DFT results

With LDA, we obtain for Sc2InAl2N5 in Immm (at 1.5 GPa) a calculated band gap of 1.3 eV.
In experiments on unstrained YPO4 (I41/amd), the band gap is 8.1 eV. With HSE06@PBE, we obtain for YPO$_4$ (yttrium(III) phosphate) in No. 141 (in the unit cell of YAsO$_4$) a calculated band gap of 7.3 eV.
In experiments on KBr (Fm-3m), the band gap is 7.4 eV (rock salt, mostly low-temperature values). Calculations on rock-salt potassium bromide with PBEsol yield a calculated band gap of 4.3 eV.
As measured, ZrO2 (Fm-3m) has a band gap of 5.7 eV (cubic). Calculations on cubic ZrO2 in Fm-3m with AM05 yield a calculated band gap of 3.3 eV.
Calculations on Pb$_3$Ge$_5$ in No. 6 (in the unit cell of Sn$_3$Ge$_5$) with r2SCAN yield a calculated band gap of 0.0 eV.
With PW91, we obtain for WCu in No. 129 (under biaxial strain of +1.6% in the (100) plane) a calculated band gap of 0.0 eV.
Calculations on Sr$_5$Al$_9$ in No. 166 (under biaxial strain of -1% in the (0001) plane) with vdW-DF2 yield a calculated band gap of 0.0 eV.
With GFN1-xTB (tight binding), we obtain for SnGe$_6$Si in No. 8 (+3% biaxial strain in (001), no Poisson relaxation) a calculated band gap of 0.0 eV.
With LDA, we obtain for BiSbTe3 in P21/m (-1% biaxial strain in the (001) plane) a calculated band gap of 0.1 eV.
Experiment gives unstrained AlAs (F-43m) a band gap of 2.16 eV (298 K). Calculations on zinc-blende aluminium arsenide (under biaxial strain of -4.5% in the (001) plane) with PBE0@PBE yield a calculated band gap of 2.4 eV.
With HSE06@PBE, we obtain for Zn$_2$SSe in No. 156 (uniaxial strain ε = -0.75% along [11$\bar{2}$0]) a calculated band gap of 2.4 eV.
Calculations on Zn2HfSnO6 in R3 (at 4 GPa) with HSE06@PBE yield a calculated band gap of 4.7 eV.
With PBEsol, we obtain for LaAsP$_2$ in No. 12 (under biaxial strain of -1.5% in the (010) plane) a calculated band gap of 0.0 eV.
With r2SCAN+D3(BJ), we obtain for Hf$_2$ZrS$_3$Se$_3$ in No. 156 a calculated band gap of 0.5 eV.
With PBEsol, we obtain for ScGaN$_2$ in No. 115 (uniaxial strain ε = +3% along [100]) a calculated band gap of 1.8 eV.
Experimentally, unstrained HfO2 (monoclinic, P21/c) has a band gap of 5.7 eV. Calculations on cotunnite hafnium dioxide (under biaxial strain of -1.5% in the (100) plane) with PBE yield a calculated band gap of 3.2 eV.
Calculations on Cr4OSe3Cl4 in Pmm2 with HSEsol yield a calculated band gap of 0.0 eV.
With HSE06@PBE, we obtain for MgCd$_2$SeTe$_2$ in No. 156 (uniaxial strain ε = -0.8% along [1$\bar{1}$00]) a calculated band gap of 1.6 eV.
Calculations on LiO$_4$I in No. 88 with r2SCAN yield a calculated band gap of 2.6 eV.
Experimentally, unstrained SiO2 (phase not stated) has a band gap of 9.0 eV (300 K). Calculations on high quartz (silicon(IV) oxide) (under biaxial strain of -1% in the (10$\bar{1}$0) plane) with PBEsol yield a calculated band gap of 5.6 eV.
Measurements on WMoS2Se2 (alloy, P63/mmc) find an optical gap of 1.74 eV (nanostructure, UV-Vis absorbance). Calculations on WMoS$_2$Se$_2$ in No. 156 (under biaxial strain of -3.6% in the (0001) plane) with LDA yield a calculated band gap of 0.3 eV.
Calculations on PbZrO$_3$ (lead zirconium oxide) in No. 62 with HSE06@PBE yield a calculated band gap of 3.8 eV.
With GLLB-SC, we obtain for MgCdZnTe$_3$ in No. 156 a calculated band gap of 1.6 eV.
Calculations on hexagonal trilithium phosphide (under biaxial strain of +1% in the (11$\bar{2}$0) plane) with PBEsol yield a calculated band gap of 0.6 eV.